{"compound": "K₂Pd₃Se₄S₂", "space_group": "C2/m, no. 12", "method": "r2SCAN meta-GGA", "computed minimum vertical gap between the valence and conduction bands [eV]": 0.79}
{"compound": "LuCoO₃ perovskite", "space_group": "Pnma, no. 62", "method": "r²SCAN+U", "density ρ [g cm⁻³]": 9.41}
{"compound": "Rb2BaCdBi2", "space_group": "Pmc21", "method": "r²SCAN+rVV10", "magnetic moment per atom [μ_B/atom]": 0.00}
{"compound": "MnInSb₂", "space_group": "I4̄2d, no. 122", "method": "r2SCAN meta-GGA", "E_form [eV atom⁻¹]": -0.06}
{"compound": "1:2 ordered perovskite Ba₃CoNb₂O₉", "method": "r2SCAN meta-GGA", "magnetic moment per atom [μ_B/atom]": 0.00, "expt.": "saturation moment per atom = 0.1 μB (powder, in a saturating field, 0.5 K, SQUID magnetometry)"}
{"compound": "high-temperature Na₂Ti₃Cl₈", "method": "r²SCAN+U", "computed minimum vertical gap between the valence and conduction bands [eV]": 2.19}
{"compound": "4H-GaP", "space_group": "P63mc", "method": "r²SCAN+rVV10", "mean atomic volume [Å³ per atom]": 20.1, "expt.": "GaP (F-43m): volume = 20.24 Å³/atom (diffraction)"}
{"compound": "Ni₂MnGa", "space_group": "I4/mmm, no. 139", "method": "r2SCAN meta-GGA", "maximum magnetic moment on an individual atom [μ_B]": 3.62, "saturation magnetization [T]": 1.15, "Fermi-level spin polarization magnitude [%]": 2, "expt.": "Ni2MnGa (14M martensite): saturation magnetisation = 0.603 T (nominal composition); Ni2MnGa (Fm-3m): ordered moment = 2.27 μB (for Mn, 230 K, Mn on Mn site)"}
{"compound": "GaAlAs₂", "space_group": "R3m, no. 160", "method": "r2SCAN meta-GGA", "mean atomic volume [Å³ per atom]": 22.8}
{"compound": "NaAcTc₂O₆", "space_group": "Cmcm, no. 63", "method": "r²SCAN+rVV10", "density ρ [g cm⁻³]": 7.34, "signed distance to the hull of all other phases (positive above) [meV atom⁻¹]": -20, "E_coh [eV atom⁻¹]": 5.88}
{"compound": "Fe2CoNi", "space_group": "Fm-3m", "method": "DFT (PBE)", "density ρ [g cm⁻³]": 8.23, "signed distance to the hull of all other phases (positive above) [meV atom⁻¹]": 97, "E_coh [eV atom⁻¹]": 4.88, "density of states at the Fermi level [per eV per atom]": 1.67}
{"compound": "K₆VAsTe₃", "space_group": "P6₃mc, no. 186", "system": "double counting: following, kelvin: 600", "method": "PBEsol+DMFT at 600 K, paramagnetic", "computed paramagnetic-phase band gap from dynamical mean-field theory [eV]": 0.4, "maximum persistent local magnetic moment along one axis in the paramagnetic state (DMFT) [μ_B]": 2.3, "max. local √⟨m_z²⟩ (DMFT) [μ_B]": 2.64}
{"compound": "ThSnI₆", "space_group": "P3̄1c, no. 163", "method": "r²SCAN+rVV10", "density ρ [g cm⁻³]": 5.15, "signed distance to the hull of all other phases (positive above) [meV atom⁻¹]": 1, "E_coh [eV atom⁻¹]": 3.39}
{"compound": "Be₂PdS₃", "space_group": "P4₂/mmc, no. 131", "method": "HSEsol", "magnetic moment per atom [μ_B/atom]": 0.00}
{"compound": "Sc3V2Si3", "space_group": "P63/mcm", "method": "DFT (PBE)", "mean atomic volume [Å³ per atom]": 16.4}
{"compound": "CoNi₂Pt", "space_group": "I4/mmm, no. 139", "method": "r2SCAN meta-GGA", "density ρ [g cm⁻³]": 12.91, "signed distance to the hull of all other phases (positive above) [meV atom⁻¹]": 30, "E_coh [eV atom⁻¹]": 5.00, "density of states at the Fermi level [per eV per atom]": 1.05}
{"compound": "KCrBr₂F₂", "space_group": "P2/c, no. 13", "method": "r²SCAN+U", "remark": "the magnetic order is undecided", "maximum magnetic moment on an individual atom [μ_B]": 2.47, "saturation magnetization [T]": 0.24, "lowest energy among non-FM spin configurations, referenced to FM [meV per magnetic atom]": 0.0}
{"compound": "CoSiTe", "space_group": "P2₁/c, no. 14", "method": "r2SCAN meta-GGA", "density ρ [g cm⁻³]": 6.98, "signed distance to the hull of all other phases (positive above) [meV atom⁻¹]": 170, "E_coh [eV atom⁻¹]": 4.04}
{"compound": "NaZn₂InTe₄", "space_group": "R3̄m, no. 166", "method": "r2SCAN meta-GGA", "density ρ [g cm⁻³]": 5.44, "signed distance to the hull of all other phases (positive above) [meV atom⁻¹]": 48, "E_coh [eV atom⁻¹]": 2.55}
{"compound": "CsMoF₆", "space_group": "C2/m, no. 12", "method": "DFT (PBE)", "maximum magnetic moment on an individual atom [μ_B]": 0.51, "saturation magnetization [T]": 0.07, "lowest energy among non-FM spin configurations, referenced to FM [meV per magnetic atom]": 0.0}
{"compound": "Cr₄Sb₃AsO₁₆", "space_group": "Pmm2, no. 25", "method": "r²SCAN+U", "magnetic moment per atom [μ_B/atom]": 0.00}
{"compound": "TiAg", "space_group": "P4/mmm, no. 123", "method": "r2SCAN meta-GGA", "magnetic moment per atom [μ_B/atom]": 0.00}
{"compound": "Cs₅InTe₄", "space_group": "I4̄, no. 82", "method": "r²SCAN+rVV10", "density ρ [g cm⁻³]": 4.00, "signed distance to the hull of all other phases (positive above) [meV atom⁻¹]": 48, "E_coh [eV atom⁻¹]": 2.77}
{"compound": "ThPtAl", "space_group": "Pnma, no. 62", "method": "r2SCAN meta-GGA", "E_form [eV atom⁻¹]": -1.09}